First-principles data

Experiment gives MnAl2O4 (Fd-3m) a formation enthalpy of -2104.6 kJ/mol (298 K). We ran HSEsol on manganese(II) aluminate spinel in Fd-3m and found that its enthalpy of formation is -2.93 eV atom⁻¹.
When 2H-molybdenum(IV) selenide is calculated with BEEF-vdW, the volume per atom is 22.5 Å^3/atom.
When Mn3Ge (D0_22, I4/mmm) is measured, the saturation moment per atom is 0.23 μB (298 K, composition Mn3.4Ge). We ran PBEsol on hexagonal Mn3Ge in P6_3/mmc (remark: in its own antiferromagnetic order) and found that its magnetic moment per atom is 0.00 Bohr magnetons per atom.
We ran PBEsol on matlockite-type strontium chloride fluoride and found that its enthalpy of formation is -3.31 eV atom⁻¹.
Experiment gives PdGa (P213) a formation enthalpy of -143.2 kJ/mol (powder, direct synthesis calorimetry). We ran PBEsol on PdGa in P213 and found that its enthalpy of formation is -0.70 eV atom⁻¹.
When monoclinic molybdenum(IV) oxide is calculated with MS2, the Mo spin moment is 0.00 Bohr magnetons.
As measured, Cd4As2Br3 (Pa-3) has a = 12.625 Å (150 K, diffraction). When Cd4As2Br3 in Pa-3 is calculated with OFR2, the a is 12.598 Å.
When Ba3V2O8 (R-3m) is measured, the optical gap is 4.0 eV (rhombohedral, fundamental absorption boundary, optical absorption). When gurimite (barium orthovanadate) is calculated with PBE0, the theoretical Eg is 6.27 eV.